Computed values

When CuSCN (Pbca) is calculated with vdW-DF-cx, the unit cell dimension a is 6.543 Å, the unit-cell edge length b is 10.984 Å and the unit cell dimension c is 7.093 Å. Experiment gives CuSCN (Pbca) a = 6.662, b = 10.994, c = 7.224 Å (diffraction, on the paper's own axes). We ran PBE0 on Zn2MoO4(TeO3) (P21) and found that its calculated band gap is 5.63 eV. We ran DFT-r2SCAN on MgAl2O4 spinel (Fd-3m) (remark: the highest polar mode's) and found that its frequency of the q = 0 transverse optical mode is 675 cm-1. When AgAsSe₂ (R3̄m) (on the r2SCAN structure) is calculated with r2SCAN0, the calculated Eg (direct) is 1.90 eV. In experiments on AgAsSe2 (rocksalt (B1), Fm-3m), the band gap is 0.9 eV.